At the GGA-PBEsol level, Sc_Hf in C14 Al2Hf (P63/mmc) (site fraction 1/12) shows a DOS near EF (about ±0.4 eV) of 0.374 states/eV per atom.
At the GGA-PBEsol level, Ni_i[0] in millerite (nickel(II) sulfide) (R3m) (cell size N_atoms = 30) shows a DOS near EF (about ±0.4 eV) of 0.523 states/eV per atom.
At the rev-vdW-DF2 level, Ge2InSbTe5 (P3m1) shows a DOS near EF (about ±0.4 eV) of 0.322 states/eV per atom.
According to GGA-PBE, V_Ta[0] in PtTaS2Se2 (P-3m1) (cell size N_atoms = 24) has a DOS near EF (about ±0.4 eV) of 0.326 states/eV per atom.
At the GFN1-xTB (tight binding) level, P substituting for S (next to 3 W) in NbWS4 (P-6m2) (1 in 16) shows a DOS near EF (about ±0.4 eV) of 0.627 states/eV per atom.
According to GGA-PBEsol, B_C in WTaCN (Pmm2) (site fraction 1/8) has a DOS near EF (about ±0.4 eV) of 0.167 states/eV per atom.
According to LDA, V_N[0] in TiHf2CN2 (P-3m1) (cell size N_atoms = 24) has a DOS near EF (about ±0.4 eV) of 0.334 states/eV per atom.
According to GGA-PBEsol, N_C (site 3 of 3) in Ta2Zr3C5 (R-3m) (doped with 20% nitrogen) has a DOS near EF (about ±0.4 eV) of 0.269 states/eV per atom.
At the SCAN level, NbTaCN (P3m1) shows a DOS near EF (about ±0.4 eV) of 0.368 states/eV per atom.
At the LDA level, Ta_Hf (site 2 of 2) in ZrHf2Se3Te3 (P3m1) (site fraction 1/8) shows a DOS near EF (about ±0.4 eV) of 0.292 states/eV per atom.
At the r2SCAN+rVV10 level, a neutral Mo vacancy in TaMoCo6 (P4/mmm) (32-atom cell) (remark: doubtful) shows a DOS near EF (about ±0.4 eV) of 0.746 states/eV per atom, a spin polarization near the Fermi level of -62.03 %, a M_tot per cell of 16.98 μB and a highest spin magnetic moment among all atomic sites of 1.303 μB.
According to GGA-PBE, Mo substituting for Mn in MnSn2 (I4/mcm) (12.5% Mo) has a DOS near EF (about ±0.4 eV) of 0.638 states/eV per atom, a spin polarization near the Fermi level of -15.53 %, a M_tot per cell of 15.44 μB and a highest spin magnetic moment among all atomic sites of 2.545 μB.
According to GGA-PBEsol, Ge_Si[0] in SnGe4Si (P3m1) (cell size N_atoms = 24) has a DOS near EF (about ±0.4 eV) of 0.085 states/eV per atom.
At the GGA-PBE level, V_Li[0] (14-fold site) in Bi2YLi3 (P-3m1) (cell size N_atoms = 36) (remark: doubtful) shows a DOS near EF (about ±0.4 eV) of 0.107 states/eV per atom.
According to r2SCAN+rVV10, V_N[0] in Ti2CN (R-3m) (cell size N_atoms = 32) has a DOS near EF (about ±0.4 eV) of 0.320 states/eV per atom.
At the rVV10 level, ordered Si0.625Ge0.375 (P1) shows a DOS near EF (about ±0.4 eV) of 0.133 states/eV per atom.
At the LDA level, Mn3GaN (Pm-3m) shows a DOS near EF (about ±0.4 eV) of 0.848 states/eV per atom, a spin polarization near the Fermi level of -10.61 % and a highest spin magnetic moment among all atomic sites of 0.771 μB. Experiment gives Mn3GaN (cubic, Pm-3m) an ordered moment of 2.34 μB (for Mn, 4.2 K).
At the r2SCAN+rVV10 level, Li_i[0] in Sn2TiSe6 (R-3) (cell size N_atoms = 36) shows a DOS near EF (about ±0.4 eV) of 0.325 states/eV per atom.
According to optB88-vdW, Ag_Au (next to 2 Cu and 6 Sn) in Sn3CuAu2 (P-3m1) (doped with 25% silver) has a DOS near EF (about ±0.4 eV) of 0.346 states/eV per atom.
According to GGA-PBE, Au_Pt in L11 PdPt (R-3m) (site fraction 1/16) (remark: doubtful) has a DOS near EF (about ±0.4 eV) of 1.573 states/eV per atom.
According to rVV10, Sn2Ge3Si7 (P3m1) (remark: doubtful) has a DOS near EF (about ±0.4 eV) of 0.099 states/eV per atom.
According to rSCAN, S_C in Hf5C2N3 (C2/m) (site fraction 1/6) has a DOS near EF (about ±0.4 eV) of 0.245 states/eV per atom.
At the r²SCAN level, Ni3Co (Cmmm) shows a DOS near EF (about ±0.4 eV) of 1.014 states/eV per atom, a spin polarization near the Fermi level of -73.34 % and a highest spin magnetic moment among all atomic sites of 1.928 μB. As measured, Ni3Co (alloy, Fm-3m) has an ordered moment of 1.9 μB (for Co, neutron diffuse scattering).
At the GGA-PBE level, Pt5Ba (P6/mmm) (remark: doubtful: the average over energy may be far from the value at the Fermi level itself, and can even change the other way) shows a DOS near EF (about ±0.4 eV) of 0.742 states/eV per atom.
According to GGA-PBEsol, a neutral B vacancy (site 3 of 4) in WCrB8 (C2/m) (30-atom cell) has a DOS near EF (about ±0.4 eV) of 0.253 states/eV per atom.
At the r²SCAN level, Pt2Ni18Mg3B6 (Fmm2) (intermediate pair) (remark: doubtful) shows a DOS near EF (about ±0.4 eV) of 0.680 states/eV per atom.
At the PBE+D3(BJ) level, Cu2MgO3 (Pmmn) shows a DOS near EF (about ±0.4 eV) of 0.367 states/eV per atom and a highest spin magnetic moment among all atomic sites of 0.000 μB. As measured, Cu2MgO3 (Pmmn) has an ordered moment of 0.32 μB (for Cu).
According to AM05, V_Si[0] in fluorite-type cobalt disilicide (Fm-3m) (cell size N_atoms = 24) has a DOS near EF (about ±0.4 eV) of 0.438 states/eV per atom.
According to r2SCAN+rVV10, GaIn2Te2Se (P3m1) has a DOS near EF (about ±0.4 eV) of 0.378 states/eV per atom.
According to GGA-PBEsol, Sc_Cr in HfCrSr2O6 (Fm-3m) (site fraction 1/4) has a DOS near EF (about ±0.4 eV) of 0.259 states/eV per atom, a spin polarization near the Fermi level of 99.79 %, a M_tot per cell of 5.002 μB and a highest spin magnetic moment among all atomic sites of 1.612 μB.
At the r²SCAN level, Sn_Si (site 5 of 7) in Ni3CoMoSi7 (R3m) (site fraction 1/21) shows a DOS near EF (about ±0.4 eV) of 0.407 states/eV per atom.
According to TPSS, ZrHfS3O (Amm2) has a DOS near EF (about ±0.4 eV) of 0.058 states/eV per atom.